With GLLB-SC, we obtain for GeSi3O8 (space group Pmmm) (at 5 GPa) a harmonic average of the effective mass of holes over crystal directions of 1.471 m0.
With TPSS, we obtain for Bi₂ScAlO₆ (space group #123) (P = 8 GPa) (remark: doubtful) a harmonic average of the effective mass of holes over crystal directions of 1.383 m0.
Calculations on HfZrC₂ (space group #166) (biaxially strained by -3.6% in the (0001) plane) with PBEsol yield a lattice parameter a of 3.162 Å, a unit-cell parameter c of 16.41 Å, a crystal density of 10.30 g/cc, a mean nearest-neighbour distance of 2.275 Å, a shortest center-to-vertex distance in the Hf coordination polyhedron of 2.269 Å and a maximum first-shell bond length around hafnium of 2.269 Å.
Calculations on Zn2SSe (space group P3m1) with PBEsol yield an average volume per atom of 20.8 Å³ per atom.
Calculations on FePtNi₂ (space group #10) (biaxially strained by +1.5% in the (010) plane) with PBEsol yield a calculated electronic band gap of 0.00 eV.
Calculations on cubic SrTiO₃ with LAK yield an average volume per atom of 12.3 Å³ per atom. Measurements on SrTiO3 (Pm-3m) find a volume of 11.91 Å³/atom (diffraction).
With PBEsol, we obtain for AuSbSSe (space group Amm2) a near-Fermi-level density of states (DOS, window half-width ≈ 0.2 eV) of 0.241 states/eV per atom and a mean carrier speed at the Fermi energy of 8.132 10⁵ m/s.
Calculations on RbLaIrO₄ (space group #107) (+2% biaxial strain parallel to (100), zero out-of-plane strain) with PBE yield a calculated electronic band gap of 0.00 eV.
With PET-OMat-S (machine-learned potential), we obtain for rock salt InP (space group #225) a compression modulus of 70 GPa. In experiments on it, the bulk modulus is 130 GPa (NaCl, high-pressure phase, extrapolated to zero pressure, ADXD).
With PBEsol, we obtain for LuSi₂TaO₈ (space group #82) (remark: doubtful: it includes the strain energy of another functional's geometry) a formation enthalpy of -2.97 eV atom⁻¹.
Calculations on KLiH2S2 (space group P-4m2) with PBEsol (remark: without LO-TO splitting) yield a maximum zone-center phonon frequency (no LO-TO splitting) of 2529 cm⁻¹.
With PBE, we obtain for Pt₅Ni₃ (space group #35) (biaxially strained by +1% in the (100) plane) an average volume per atom of 14.3 Å³ per atom.